At the PBE level, NbAlBi (space group Cc) shows a DOS within ~0.4 eV of E$_F$ of 0.602 states/eV per atom.
At the PBEsol level, SnWO5 (space group Pmc21) shows a calculated band gap of 0.41 eV.
At the PBEsol level, Sc$_5$C$_3$N (space group P6$_3$mc, hexagonal) (P = 1.5 GPa) shows a lattice parameter a of 3.694 Å, a cell length c of 22.83 Å, a D$_{calc}$ of 3.383 g cm⁻³, an average distance from each atom to its closest neighbor of 2.124 Å, a shortest center-to-vertex distance in the Sc coordination polyhedron of 2.055 Å and a first-shell Sc bond distance (max.) of 2.302 Å.
According to GW (G0W0@PBE), Ga3AlP4 (space group P-4m2) has a calculated minimum direct energy gap of 2.163 eV.
At the rSCAN level, Pt$_3$TeSe$_5$ (space group P31m, trigonal) shows a calculated band gap of 0.00 eV.
According to HSE06@PBE, Cs2ClBr (space group P4/mmm) has a calculated band gap of 5.55 eV.
According to SevenNet-l3i5+D3(BJ) (machine-learned potential), Y2O3 (space group R-3c) has an enthalpy of formation of -3.59 eV/atom. When Y2O3 (cubic, Ia-3) is measured, the formation enthalpy is -455.4 kcal/mol (298 K).
According to GFN1-xTB (tight binding), TaSi$_3$C$_4$ (space group P3m1, trigonal) (ε_[0001] = +0.8%, uniaxial) has a volume per atom of 12.0 Å³ per atom.
At the PBEsol level, Sn$_3$SiGe$_5$C$_9$ (space group P31m, trigonal) (under biaxial strain of +2% in the (0001) plane, other dimensions fixed) shows an effective mass of electrons of 0.33 mₑ.
At the LDA (VWN) level, zinc(II) oxide (space group P4$_2$/mnm, tetragonal) (remark: doubtful: it includes the strain energy of another functional's geometry) shows an energy relative to wurtzite of 36.85 meV/atom.
At the LDA level, cubic perovskite strontium titanium oxide (ε_[111] = -4.5%, uniaxial) shows a volume per atom of 11.3 Å³ per atom. Experimentally, unstrained SrTiO3 (Pm-3m) has a volume of 11.91 Å³/atom (diffraction).
According to PET-OMAD-S (machine-learned potential), B2 ScCu (space group Pm-3m, cubic) has an arithmetic mean of the Voigt and Reuss shear moduli of 40.73 GPa, a Hill-averaged Young's modulus of 106.2 GPa, a C$_{11}$ of 126.0 GPa, a C$_{12}$ of 72.51 GPa, a C$_{44}$ of 53.98 GPa and a Poisson's ratio (Voigt–Reuss–Hill average) of 0.304.
According to PBE, ordered Hf$_{0.5}$Ti$_{0.5}$NiSi$_2$ (space group Pm, monoclinic) has a DOS within ~0.2 eV of E$_F$ of 0.575 states/eV per atom.
According to LDA, 2H-germanium has an arithmetic mean of the Voigt and Reuss shear moduli of 47.39 GPa, a Hill-averaged Young's modulus of 115.5 GPa, a C$_{11}$ of 139.0 GPa, a C$_{12}$ of 37.18 GPa, a C$_{13}$ of 26.60 GPa and a C$_{33}$ of 157.7 GPa. In experiments on Ge (Fd-3m), the shear modulus is 56.4 GPa (treated as isotropic solid) and the Young's modulus is 141 GPa (single crystal).
According to PBE+D4, cubic lanthanum aluminum oxide (ε_[110] = -3%, uniaxial) has an effective mass of electrons of 0.53 mₑ.
According to r2SCAN, Mg3ZnSe4 (space group P4/mmm) has a direction-averaged hole mass m$_h$ (harmonic mean) of 0.460 mₑ.
At the PBEsol level, ordered Si$_{0.5}$Ge$_{0.5}$ (space group P-3m1, trigonal) (remark: doubtful: the gap is so narrow that the bands may be crossed or inverted) shows a calculated minimum direct energy gap of 0.058 eV.
At the MACE-MPA-0 (machine-learned potential) level, In2NP (space group P3m1) (remark: without LO-TO splitting) shows a maximum zone-center phonon frequency (no LO-TO splitting) of 473 cm^-1.
At the GFN1-xTB (tight binding) level, open-framework elemental silicon (Si24) (space group Cmcm, orthorhombic) ((100)-plane biaxial strain: +3%) shows a calculated minimum direct energy gap of 0.687 eV. In experiments on unstrained Si (Cmcm), the smallest direct gap is 1.39 eV (powder, optical absorption edge).
According to PBEsol, scandium orthotantalate (space group Cmmm, orthorhombic) ((100)-plane biaxial strain: -1%) has a strain energy per atom of 4.042 meV/atom and a mean in-plane stress σ$_∥$ (positive = tensile) of -5.183 GPa.
At the PBEsol level, LiLaSnP$_2$ (space group Pmmm, orthorhombic) shows a DOS within ~0.2 eV of E$_F$ of 0.293 states/eV per atom.
At the PBEsol level, ordered Sr$_{0.5}$Ca$_{0.5}$O (space group P4/mmm, tetragonal) shows a D$_{calc}$ of 4.334 g cm⁻³, an average distance from each atom to its closest neighbor of 2.481 Å, a lattice parameter a of 3.512 Å, a cell length c of 4.961 Å and a d$_{min}$(Ca–any atom) of 2.481 Å.
At the PBE level, La2Al3In (space group Pmm2) (+2% biaxial strain in the (001) plane) shows a DOS within ~0.2 eV of E$_F$ of 0.540 states/eV per atom.
According to PBE, KLiTe (space group P4/nmm, tetragonal) ((001)-plane biaxial strain: -2%) has a lowest zone-centre optic mode frequency (negative when imaginary) of 66.76 cm^-1.
According to PBE, GaAlNSb (space group Pmm2, orthorhombic) has a volume per atom of 19.1 Å³ per atom.
According to PBEsol, TiNbRu2 (space group P4/mmm) (-1% biaxial strain in the (001) plane) has a volume per atom of 14.7 Å³ per atom.
According to rev-vdW-DF2, ordered VW$_{0.5}$Mo$_{0.5}$S$_4$ (space group P-6m2, hexagonal) ((0001)-plane biaxial strain: +0.75%) has a lattice parameter a of 3.189 Å, a cell length c of 24.10 Å, a D$_{calc}$ of 4.994 g cm⁻³, an average distance from each atom to its closest neighbor of 2.387 Å, a shortest center-to-vertex distance in the V coordination polyhedron of 2.358 Å and a first-shell V bond distance (max.) of 2.359 Å.
According to PBE, InSc2GaN4 (space group I-4m2) (+4.5% shear strain between [100] and [001]) has a strain energy per atom of 9.136 meV/atom and a shear stress of 6.149 GPa.
According to vdW-DF, WTi$_3$Se$_5$TeS$_2$ (space group P3m1, trigonal) ([1-100]–[0001] shear strain: +1.5%) has a DOS within ~0.4 eV of E$_F$ of 0.366 states/eV per atom.
According to LDA, aluminium phosphide (space group Fm-3m, cubic) (cell parameters taken from AlAs) has a DOS within ~0.2 eV of E$_F$ of 0.405 states/eV per atom and an average Fermi velocity of 6.339 10⁵ m/s.
According to r2SCAN, MgZnTi2O6 (space group C2/c) has a calculated band gap of 3.96 eV.
At the PET-OMat-S+D3(BJ) (machine-learned potential) level, MgTi$_2$P$_2$O$_{10}$ (space group P2$_1$/c, monoclinic) ([010]–[100] shear strain: +0.75%) shows a strain energy per atom of 0.151 meV/atom and a shear stress of 0.536 GPa.